{"formula": "As3 Hf3 N1 P2 Zr3", "sg": "Cm, monoclinic", "xc": "r²SCAN+SOC", "V/N [Å3/atom]": 17.9}
{"formula": "C3 Nb4 Ta2", "sg": "P-3m1, trigonal", "xc": "HSE06 hybrid DFT", "V/N [Å3/atom]": 13.8}
{"formula": "Al1 Ga3 P4", "sg": "Cm, monoclinic", "xc": "GFN1-xTB (tight binding)", "V/N [Å3/atom]": 23.3}
{"formula": "Al1 Cu2 S2 Se2 Tl1", "sg": "P1, triclinic", "xc": "DFT-LDA", "V/N [Å3/atom]": 21.0}
{"formula": "Al2 Bi1 La1 O6", "sg": "Imm2, orthorhombic", "case": "-1.5% uniaxial strain along [100]", "xc": "HSE06 hybrid DFT", "V/N [Å3/atom]": 10.8}
{"formula": "Au5 Sn1", "sg": "P-1, triclinic", "xc": "PET-OMAD-S (machine-learned potential)", "V/N [Å3/atom]": 17.9, "expt.": "Au5 Sn1 (R32): volume 17.88 Å³/atom (diffraction)"}
{"formula": "W2AuPd3", "sg": "Pmm2", "xc": "DFT (PBEsol)", "V/N [Å3/atom]": 15.0}
{"formula": "In2 S1 Se5 Y2", "sg": "Cm, monoclinic", "xc": "vdW-DF3-opt2", "V/N [Å3/atom]": 28.0}
{"formula": "Al1 C4 Hf1 Ti2", "sg": "Pmmm, orthorhombic", "xc": "PET-OMAD-S (machine-learned potential)", "V/N [Å3/atom]": 10.5}
{"formula": "SrSi2-type barium silicide", "case": "-1% biaxial strain in the (111) plane", "xc": "HSE06 hybrid DFT", "V/N [Å3/atom]": 24.8, "expt.": "unstrained BaSi2 (P-3m1): volume 25.20 Å³/atom (diffraction)"}
{"formula": "Os3As2", "sg": "P-3m1", "xc": "HSE06 hybrid DFT", "V/N [Å3/atom]": 15.3}
{"formula": "C1 La1 Mo2 Si2", "sg": "P4/mmm, tetragonal", "case": "+2.4% uniaxial strain along [110]", "xc": "PET-OMAD-S (machine-learned potential)", "V/N [Å3/atom]": 16.1}
{"formula": "Al5 B2 P2 Sb5", "sg": "R3m, rhombohedral", "xc": "DFT (PBEsol)", "V/N [Å3/atom]": 23.5}
{"formula": "Zn3ScAlS6", "sg": "R3m", "xc": "r²SCAN+D3(BJ)", "V/N [Å3/atom]": 19.9}
{"formula": "Li1 Rh1", "sg": "P-6m2, hexagonal", "xc": "HISS", "V/N [Å3/atom]": 12.8}
{"formula": "Nb5 W1", "sg": "C2/m, monoclinic", "xc": "OFR2", "V/N [Å3/atom]": 17.3}